DFT results

| Compound | Symmetry | System | experimental value | Functional | Remark | Result |
|---|---|---|---|---|---|---|
| carbon dioxide (CO2) | P4_2/mnm | - | CO2 (Pa-3): volume 14.82 Å³/atom (150 K, diffraction) | r2SCAN+D3(BJ) | - | mean atomic volume 13.5 Å^3/atom |
| Ru2CoPt4Al | P4/mmm | - | - | HISS | not the ground state | magnetic moment 0.73 Bohr magnetons per atom |
| CrCo8 | I4/mmm | - | - | SevenNet-0 (machine-learned potential) | without LO-TO splitting | highest-frequency Γ mode without LO–TO splitting 243 cm^-1 |
| Fe5Zn4Si | P4/mmm | - | - | DFT-PBEsol | - | enthalpy of formation -0.08 eV per atom |
| CdZn4SeTe4 | Cm | - | - | optB88-vdW | doubtful: the gap is so narrow that the bands may be inverted | direction-averaged hole mass mh (harmonic mean) 0.183 mₑ |
| Li3AsSSe3 | Amm2 | Cm order with 42% unlike pairs | - | MACE-MPA-0 (machine-learned potential) | doubtful: it relaxed to a cell whose proportions differ from the given one's by over 8% | enthalpy of formation -0.61 eV per atom |
| K3BrI2 | Imm2 | - | - | DFT-r2SCAN | - | conduction-band effective mass 0.47 mₑ |
| Mg2SnSiN4 | I-42m | - | - | DFT-HSE06 | - | mean atomic volume 12.0 Å^3/atom |
| AuAlSe2 | R3m | - | - | DFT-PBEsol | - | mean atomic volume 24.8 Å^3/atom |
| Hf2ZrNi4Si4 | Immm | under uniaxial strain of -1% in the [001] direction | - | MACE-MPA-0 (machine-learned potential) | - | total energy per atom referenced to zero strain 1.440 meV/atom; uniaxial stress (tension positive) -3.268 GPa |
| KAgMnCl6 | P312 | - | - | DFT (LDA) | - | magnetic moment 0.33 Bohr magnetons per atom |
| Fe3Co4Ga | P4/mmm | - | - | PET-OMat-S (machine-learned potential) | - | minimum optical phonon frequency ω_min at the Γ point (imaginary modes negative) 141.2 cm^-1 |
| VAu3 | Pm-3m | same cell size and shape as VRh3 | - | OFR2 | - | average DOS within approximately ±0.2 eV of the Fermi level 0.759 states/eV per atom; ⟨vF⟩ 2.783 10⁵ m/s; spin polarization P close to the Fermi level 27.01 %; largest atomic spin magnetic moment 2.503 Bohr magnetons |
| pyrochlore Lu2V2O7 | - | - | ordered moment 0.95 μB (powder, for V, 5 K, SQUID saturation moment per V) | DFT-PBEsol | - | average DOS within approximately ±0.4 eV of the Fermi level 0.480 states/eV per atom; spin polarization P close to the Fermi level 97.80 %; largest atomic spin magnetic moment 1.002 Bohr magnetons |
| RaTiF6 | R-3m | - | - | DFT-PBEsol | - | theoretical direct band gap 4.654 eV |
| MgZn3Hg2S2Se4 | Cm | - | - | PET-OMat-S+D3(BJ) (machine-learned potential) | - | minimum optical phonon frequency ω_min at the Γ point (imaginary modes negative) 18.28 cm^-1 |
| MgYPd4SnPb | C2/m | - | - | DFT (LDA) | - | average DOS within approximately ±0.4 eV of the Fermi level 0.424 states/eV per atom |
| PtAl3 | P6_3/mmc | - | - | DFT-HSE06 | - | theoretical Eg 0.00 eV |
| perovskite cadmium metatitanate | Pnma | under uniaxial strain of +0.8% in the [001] direction | unstrained CdTiO3 (Pna21): volume 11.03 Å³/atom (diffraction) | DFT-PBEsol | - | mean atomic volume 11.0 Å^3/atom |
| PtLi8 | I4/mmm | -3.6% equibiaxial strain in (001) | - | DFT-PBEsol | - | average DOS within approximately ±0.2 eV of the Fermi level 0.392 states/eV per atom; total energy per atom referenced to zero strain 3.203 meV/atom; mean in-plane stress (negative in compression) -0.818 GPa |
| PbHfSiO5 | C2/c | -0.75% equibiaxial strain in (100) | - | MACE-MPA-0 (machine-learned potential) | - | total energy per atom referenced to zero strain 1.487 meV/atom; mean in-plane stress (negative in compression) -2.299 GPa |
| PbSnTe2 | P1 | - | - | DFT-HSE06 | doubtful: it includes the strain energy of another functional's geometry | enthalpy of formation -0.33 eV per atom |
| KBiSSe | Cm | - | - | DFT-r2SCAN | doubtful | direction-averaged hole mass mh (harmonic mean) 1.694 mₑ |
| HfMnAu6 | C2/m | +3.6% [010] uniaxial strain, lateral dimensions fixed | - | PBEsol+DMFT | - | largest screened d-shell local moment in the paramagnetic phase 3.926 Bohr magnetons; largest instantaneous d-shell moment m_inst 4.000 Bohr magnetons |